Simulation summary

- Zr2Nb6C3N5 (#156), +1.5% biaxial strain in the (0001) plane: PET-MAD-S 1.6 (machine-learned potential) volume 12.0 A^3/atom
- CoPdNi2 (#160): EAM (force field) volume 12.2 A^3/atom
- cubic lanthanum aluminate (#221): MACE-MPA-0+D3(BJ) (machine-learned potential) volume 10.9 A^3/atom; vs experiment: volume = 11.11 Å³/atom (diffraction)
- RbInZr2O6 (#121): PBE volume 13.7 A^3/atom
- InGaPAs (#25): PBEsol volume 24.0 A^3/atom
- TaAg3 (#221): AM05 volume 17.1 A^3/atom
- Sr2HfSnO6 (Fm-3m): r2SCAN+SOC volume 13.7 A^3/atom
- InGaNSb (#156): PET-OMat-S (machine-learned potential) volume 22.4 A^3/atom
- Ti2Si3C5 (#160): PBEsol volume 11.3 A^3/atom
- Si2CGe (#156), at 4 GPa: LDA volume 14.2 A^3/atom
- GdCoSn (Pnma): PBE+U volume 20.6 A^3/atom
- Cu3Zn2 (#166): PBEsol volume 12.0 A^3/atom
- ordered Sn0.5Si0.5Pb2 (#156): PET-MAD-S 1.6 (machine-learned potential) volume 36.4 A^3/atom
- TiCoSi (Pnma): PBE volume 13.0 A^3/atom
- CuO2 (P42/mnm): PBE volume 9.8 A^3/atom; vs experiment: CuO2 (Fmmm): volume = 18.93 Å³/atom (diffraction)
- PbCdS2 (#8): vdW-DF-cx volume 23.0 A^3/atom